Calculated properties

AlB2-type ScB2 [P6/mmm], (0001) plane strained biaxially by +0.8% by hybrid DFT (HSE06) => mean density of states in a window of roughly ±0.2 eV centred on EF 0.218 states/eV per atom, mean Fermi velocity ⟨vF⟩ 7.426 10⁵ m/s, strain energy Es 2.222 meV atom⁻¹, average in-plane stress (σxx + σyy)/2 (tensile > 0) 4.401 GPa
WCr5 [Cmmm] by optB88-vdW (remark: doubtful: the run may have ended in a false, metastable or unconverged electronic or spin state) => mean density of states in a window of roughly ±0.4 eV centred on EF 0.939 states/eV per atom, maximum spin magnetic moment on a single atom 0.000 μB
BaZn2Si2 [P-3m1] by HISS+SOC => theoretical energy band gap 0.00 eV
LaGe2TaO8 [I-4] by DFT-PBEsol => hole conductivity effective mass (directional harmonic mean) 1.361 m_0, GH 64.24 GPa, E_VRH 173.6 GPa, second-order elastic constant C11 327.9 GPa, second-order elastic constant C12 168.5 GPa
Ti2TaB6 [P6/mmm] by DFT-PBEsol => lowest optical phonon frequency at Γ (imaginary shown as negative) 246.0 1/cm, phonon-limited in-plane resistivity ρab at room temperature 4.879 μΩ cm, phonon resistivity ρph parallel to c at room temperature 4.818 μΩ cm, λ 0.236, conduction-electron mean free path at room temperature 20.83 nm
ordered Hf0.5Zr0.5O2 [I-4m2], (001) plane strained biaxially by +0.75% by DFT-PBEsol => strain energy Es 1.263 meV atom⁻¹, average in-plane stress (σxx + σyy)/2 (tensile > 0) 2.079 GPa
Ba6NaCd2In3 [Immm] by DFT-PBEsol => lowest optical phonon frequency at Γ (imaginary shown as negative) 22.30 1/cm
Al4AsS3 [I4/mmm], [001] axis strained uniaxially by +2.4% by DFT (r2SCAN) => mean density of states in a window of roughly ±0.2 eV centred on EF 0.312 states/eV per atom, strain energy Es 3.217 meV atom⁻¹, uniaxial stress σ (positive in tension) 2.344 GPa
ScWN3 [Pm] by AM05 => hole conductivity effective mass (directional harmonic mean) 0.255 m_0
hcp Fe, +2.25% [0001]/[1-100] shear strain by DFT (r2SCAN) => lowest optical phonon frequency at Γ (imaginary shown as negative) 243.0 1/cm
Cd3Se2Te [P3m1], +3% biaxial strain in the (0001) plane by DFT (r2SCAN) (remark: without LO-TO splitting) => highest-frequency Γ mode without LO–TO splitting 188 1/cm
CaAu2AgZn2 [P-3m1] by BEEF-vdW (remark: without LO-TO splitting) => highest-frequency Γ mode without LO–TO splitting 178 1/cm
MnCuZn6 [P4/mmm] by optB88-vdW => net magnetization 0.36 Bohr magnetons per atom
SnO2 [Pbca], +1.5% biaxial strain in the (001) plane by hybrid DFT (HSE06) => theoretical minimum direct energy gap 2.449 eV, strain energy Es -0.250 meV atom⁻¹, average in-plane stress (σxx + σyy)/2 (tensile > 0) -2.187 GPa [observed: unstrained SnO2 (P42/mnm): band gap 3.5 eV (approximate)]
SrNa6F8 [R-3], constrained to the SrAg6F8 lattice by DFT-PBEsol (remark: doubtful: it relaxed to a cell whose proportions differ from the given one's by over 8%) => theoretical minimum direct energy gap 5.180 eV
Cs5H3F2 [C2/m], biaxially strained by +2.4% in the (001) plane, cell otherwise fixed by hybrid DFT (HSE06) => theoretical energy band gap 3.90 eV
ScAlO3 [R3c] by DD-RSH-CAM => theoretical energy band gap 8.35 eV
Sc2SiTe [R-3m], (10-10) plane strained biaxially by +1% by DFT (r2SCAN) => a 3.981 angstrom, lattice constant c 20.33 angstrom, density 4.348 g cm⁻³, mean nearest-neighbour distance 2.791 angstrom, minimum first-shell coordination distance d_min of Te 2.997 angstrom, largest Te–ligand distance in the first coordination shell 3.012 angstrom
MgAuP [P4/nmm] by DFT-PBEsol (remark: without LO-TO splitting) => highest-frequency Γ mode without LO–TO splitting 338 1/cm
In3Al3Sb2As4 [P3m1], (11-20) plane strained biaxially by -3% by SG4 (remark: without LO-TO splitting) => highest-frequency Γ mode without LO–TO splitting 379 1/cm
RhPdO2 [R-3m] by hybrid DFT (HSE06) (remark: without LO-TO splitting) => highest-frequency Γ mode without LO–TO splitting 710 1/cm [observed: highest zone-centre phonon 664 cm⁻¹ (delafossite, A1g, highest of Raman-active modes only, Raman scattering)]
HfTiPd2Cu2Al2 [P-4m2] by MS-PBEl => mean density of states in a window of roughly ±0.2 eV centred on EF 0.451 states/eV per atom
CaO [P6_3/mmc], (0001) plane strained biaxially by -0.75% by DFT (r2SCAN) => atomic volume 13.6 Å3/atom [observed: unstrained CaO (Fm-3m): volume 13.91 Å³/atom (diffraction)]
TiCoAl5 [P4/mmm] by EAM (force field) (remark: doubtful: it relaxed to a cell whose proportions differ from the given one's by over 8%) => lowest optical phonon frequency at Γ (imaginary shown as negative) 96.13 1/cm
B4P3Sb [P3m1], uniaxial ε_[1-100] = +1%, ε⊥ = 0 by BEEF-vdW => strain energy Es 1.296 meV atom⁻¹, uniaxial stress σ (positive in tension) 3.201 GPa
V2Co [I4/mcm] by hybrid DFT (HSE06) => formation energy from the elements 0.13 eV atom⁻¹
α-CF4 [C2/c] by r²SCAN+D3(BJ) => lowest optical phonon frequency at Γ (imaginary shown as negative) 34.78 1/cm
TiWSSe3 [P3m1] by GFN1-xTB (tight binding) (remark: doubtful: it relaxed to a cell whose proportions differ from the given one's by over 8%) => mean density of states in a window of roughly ±0.2 eV centred on EF 0.735 states/eV per atom
PbCd2Se3 [Imm2], constrained to the PbCd2S3 lattice by DFT (r2SCAN) => theoretical energy band gap 1.54 eV
CsCuSe [Cmcm] by DFT (LDA) => shear sound speed (polycrystalline) 1.254 km s⁻¹, θD from elastic constants 129.9 K
Y3Sc2GaN6 [C2/m] by DFT-PBEsol => effective mass of electrons 0.25 m_0
Hf2TiSe3S3 [P1], P = 3 GPa by rVV10 => atomic volume 21.8 Å3/atom